formula & space group & case & theory & result & expt. \\
\hline
K2Ti2O5 & C2/m & - & r2SCAN+U & density ρ 3.00 g/cm3; formation energy with respect to competing phases 5 meV per atom & - \\
FeCoSi & P-3m1 & transition: Curie & PBE force theorem, mean field & T$_C$ (MFA, magnetic force theorem) 1082 K & - \\
TlAgCdSe$_2$ & P2/m & - & PBEsol, quasi-harmonic to first order & orientationally averaged linear TEC α at T = 300 K (GGA-PBEsol) 25.8 ppm/K; Grüneisen γ (PBEsol, 300 K) 1.92; α$_V$ B$_T$ (300 K, PBEsol) 3.02 MPa/K & - \\
HfZn$_2$Ga$_2$ & Cmmm & - & GGA-PBE & modulus of rigidity (G) 50 GPa; elastic modulus 127 GPa & - \\
LiCoGa$_2$ & Fm-3m & - & GGA-PBE & E$_f$ -0.29 eV per atom & - \\
ordered SrHf$_{0.5}$Ti$_{0.5}$O$_3$ & P4/mbm & - & r²SCAN & density ρ 6.47 g/cm3; formation energy with respect to competing phases 13 meV per atom; cohesive energy (E$_{coh}$) 6.71 eV per atom & - \\
strontium hydroxide iodide & Pnma & - & r2SCAN+rVV10 & E$_f$ -2.07 eV per atom & - \\
Ga$_2$AlS$_3$Cl$_3$ & Pc & - & GGA-PBE & density ρ 2.36 g/cm3; formation energy with respect to competing phases 21 meV per atom; cohesive energy (E$_{coh}$) 3.50 eV per atom & - \\
NaCuMnS$_2$ & P3m1 & - & r²SCAN & density ρ 3.74 g/cm3; formation energy with respect to competing phases 10 meV per atom; cohesive energy (E$_{coh}$) 3.78 eV per atom & - \\
Re5FeB2 & Amm2 & - & r²SCAN & density ρ 17.50 g/cm3; formation energy with respect to competing phases 55 meV per atom; cohesive energy (E$_{coh}$) 7.01 eV per atom; DOS at E$_F$ 0.56 per eV per atom & - \\
Hf$_3$Ni$_2$Os$_3$B$_2$ & Pmma & - & r²SCAN & net magnetization 0.00 μ_B/atom & - \\
BaMnO$_2$ & R-3m & - & r2SCAN+U & density ρ 6.03 g/cm3 & - \\
Ti$_9$O & C2/m & - & GGA-PBE & density ρ 4.64 g/cm3; formation energy with respect to competing phases 34 meV per atom; cohesive energy (E$_{coh}$) 5.61 eV per atom; DOS at E$_F$ 0.93 per eV per atom & - \\
Ba$_2$Cd & I4/mmm & - & r²SCAN & atomic volume 47.4 Å^3/atom & volume 46.23 Å³/atom (diffraction) \\
Co$_6$NiRh & P-6m2 & - & GGA-PBE & atomic volume 11.4 Å^3/atom & - \\
BaCO3 & R-3c & - & r²SCAN & density ρ 3.84 g/cm3; formation energy with respect to competing phases 75 meV per atom; cohesive energy (E$_{coh}$) 6.01 eV per atom & BaCO3 (witherite, Pnma): density 4.308 g/cm³ (299 K, X-ray cell volume) \\